First-principles data

tetragonal NbVAu2 (P4/mmm, no. 123), biaxially strained by +0.75% in the (110) plane
functional: HSE
average volume per atom: 16.3 Å³/atom

hexagonal VIrCo (P63/mmc, no. 194), +1.5% biaxial strain in (0001), no Poisson relaxation
functional: HSE
lowest Γ-point phonon frequency excluding acoustic modes (imaginary reported as negative): 115.5 cm^-1

cubic MgHfCoGa (F-43m, no. 216), in the unit cell of MgHfRhGa
functional: DFT-LDA
computed VBM–CBM gap: 0.00 eV

tetragonal BaPt2Cd2 (I4/mmm, no. 139), pressurized to 3 GPa
functional: MACE-MPA-0 (machine-learned potential)
average volume per atom: 23.5 Å³/atom

SbB3As4 (P-4m2)
functional: BEEF-vdW
remark: without LO-TO splitting
top zone-centre optical mode: 702 cm^-1

orthorhombic ZnAs (Pbca, no. 61), -2.4% [010] uniaxial strain, lateral dimensions fixed
functional: DFT-LDA
computed VBM–CBM gap: 0.21 eV
measured: unstrained ZnAs (Pbca): band gap 0.9 eV (diffuse reflectance)

orthorhombic In4PAsSb2 (Pmm2, no. 25), biaxially strained by +1% in the (001) plane
functional: GGA-PBEsol
E_strained − E_unstrained: 1.255 meV/atom
mean in-plane normal stress in the tension-positive convention: 0.652 GPa

rhombohedral Mg2Zn2Se3Te (R3m, no. 160)
functional: GGA-PBEsol
computed VBM–CBM gap: 0.81 eV

hexagonal Hf4InGaC2 (P-6m2, no. 187)
functional: GGA-PBEsol
electronic density of states near the Fermi level (within about 0.2 eV): 0.269 states/eV per atom
VRH shear modulus G: 104.0 GPa
modulus of elasticity (Hill average): 251.6 GPa
elastic modulus C11: 301.6 GPa
elastic modulus C12: 74.21 GPa
elastic modulus C13: 72.17 GPa

orthorhombic InAsS3 (Cmc21, no. 36)
functional: r2SCAN+D3(BJ)
computed lowest direct bandgap: 1.676 eV

monoclinic BiSb3S6 (Cm, no. 8), pressurized to 1 GPa
functional: PET-OMAD-S+D3(BJ) (machine-learned potential)
remark: without LO-TO splitting
top zone-centre optical mode: 298 cm^-1

trigonal Y2Pt3PdSi2 (P3m1, no. 156)
functional: TPSS
electronic density of states near the Fermi level (within about 0.2 eV): 0.435 states/eV per atom

monoclinic ScTaO4 (C2/m, no. 12)
functional: BLYP
computed VBM–CBM gap: 3.48 eV

monoclinic Mg2Si2As3P (C2, no. 5)
functional: GGA-PBEsol
average volume per atom: 22.7 Å³/atom

monoclinic NaAgIn2S2Te2 (C2, no. 5)
functional: r²SCAN
E_form: -0.68 eV/atom

rhombohedral Ti2BTe (R-3m, no. 166), in the unit cell of Hf2BTe
functional: r²SCAN
avg. NN distance rNN: 2.543 Å
average distance from the Ti site to its 3 nearest neighbors: 2.381 Å